Computed values

[GGA-PBE] MoN [P-62m]: calculated density = 8.398 g/cc, average distance from each atom to its closest neighbor = 2.035 Å, unit-cell parameter a = 5.143 Å, c = 2.847 Å, average distance from the Mo site to its first coordination shell = 2.108 Å [experiment: MoN (hexagonal): density 9.18 g/cm³ (theoretical density)]
[GFN1-xTB (tight binding)] HfTi3O8 [C222], -3% biaxial strain in the (001) plane, other dimensions held (remark: doubtful): hole effective mass mh* harmonically averaged over directions = 2.764 m₀
[GGA-PBEsol] germanium disulfide (GeS2), 2D form: minimum optical phonon frequency ω_min at the Γ point (imaginary modes negative) = 120.0 cm⁻¹
[GGA-PBE] γ-cobalt orthosilicate, at 8 GPa: density of states within about 0.4 eV of the Fermi energy = 0.574 states/eV per atom, spin polarisation of the electronic states near the Fermi level = -96.72 %, largest local spin magnetic moment μ_spin = 2.586 μ_B [experiment: Co2SiO4 (orthorhombic, Pnma) at ambient pressure: ordered moment 3.3 μB (for Co, 4.2 K)]
[r²SCAN] defect chalcopyrite HgIn2Te4 [I-4]: unit-cell parameter a = 6.357 Å, c = 12.57 Å, calculated density = 6.150 g/cc, average distance from each atom to its closest neighbor = 2.825 Å [experiment: a = 6.186, c = 12.37 Å (defect chalcopyrite, 298 K, structure assignment uncertain), density 6.3 g/cm³ (defect chalcopyrite, structure assignment marked uncertain)]
[GGA-PBE] orthorhombic TiNiSi [Pnma]: unit-cell parameter a = 6.159 Å, cell length b = 3.663 Å, c = 7.030 Å, calculated density = 5.638 g/cc, average distance from each atom to its closest neighbor = 2.401 Å, shortest Si nearest-neighbour distance = 2.308 Å [experiment: a = 6.148, b = 3.67, c = 7.017 Å (diffraction, on the paper's own axes)]
[GGA-PBEsol] hcp Ta [P63/mmc]: density of states within about 0.2 eV of the Fermi energy = 1.260 states/eV per atom, mean Fermi velocity ⟨vF⟩ = 4.764 10⁵ m/s, total energy with respect to the body-centered cubic phase = 292.6 meV atom⁻¹
[SevenNet-0+D3(BJ) (machine-learned potential)] PZT 50/50 (Pb2ZrTiO6) [P4/mcc]: maximum zone-centre vibrational frequency of the computational cell = 807.3 cm⁻¹, energy relative to the I4/m ordering = 13.07 meV atom⁻¹
[PBE+D3(BJ)] platinum nickel selenide (PtNiSe2) [R3m], on the lattice of PtNiTe2: average distance from each atom to its closest neighbor = 2.451 Å, ⟨dNN⟩ (Se site, 3-fold coordination) = 2.451 Å
[PET-OMAD-S (machine-learned potential)] indium gallium aluminum phosphide (In3Ga2AlP6) [Cm]: GH = 34.89 GPa, E_VRH = 90.04 GPa
[GGA-PBEsol] CdGeNBi [P3m1]: mean atomic volume = 23.5 Å³/atom
[GGA-PBE] SrSnMoO6 [P312]: formation energy = -2.10 eV/atom
[r²SCAN] Mg3Zn3S5Se [P3m1]: formation energy = -1.28 eV/atom
[SevenNet-0 (machine-learned potential)] FePtNi6 [P4/mmm], +1.5% uniaxial strain along [001], other dimensions held: strain energy per atom = 1.947 meV atom⁻¹, applied uniaxial stress (σ > 0 for tension) = 3.602 GPa
[MACE-MPA-0 (machine-learned potential)] WTi3Si4 [Pm]: formation energy = -0.60 eV/atom
[mBJ] SnGeSTe [Cm], -1% uniaxial strain along [010]: calculated band gap = 0.70 eV
[GGA-PBEsol] Y6InAlN8 [C2/m]: mean atomic volume = 13.3 Å³/atom
[GGA-PBE] ordered Ta0.25Nb0.75N [Pmm2], -3% biaxial strain in the (001) plane, other dimensions held (remark: doubtful): strain energy per atom = 50.65 meV atom⁻¹
[HSE] lutetium indium gallium oxide (LuInGa2O6) [P-3m1]: calculated band gap = 3.53 eV
[GGA-PBEsol] magnetite (Fe3O4) [Fd-3m]: mean atomic volume = 10.1 Å³/atom [experiment: volume 10.57 Å³/atom (diffraction)]
[GGA-PBE] TaNbCN [P-6], +0.75% biaxial strain in the (11-20) plane: calculated band gap = 0.00 eV
[GGA-PBEsol] ordered W0.5Mo0.5Si2 [P4/mmm], +1% uniaxial strain along [110]: unit-cell parameter a = 3.212 Å, c = 7.809 Å, calculated density = 8.081 g/cc, average distance from each atom to its closest neighbor = 2.587 Å, shortest Si nearest-neighbour distance = 2.569 Å, longest Si–neighbour distance in the first coordination sphere = 2.640 Å
[GGA-PBEsol] thortveitite-type yttrium disilicate, +2% uniaxial strain along [001]: hole effective mass mh* harmonically averaged over directions = 2.777 m₀, strain energy per atom = 1.826 meV atom⁻¹, applied uniaxial stress (σ > 0 for tension) = 2.430 GPa
[GGA-PBEsol] cesium lithium gallium chloride (Cs2LiGaCl6) [Fm-3m] (remark: without LO-TO splitting): highest optical phonon frequency at Γ = 286 cm⁻¹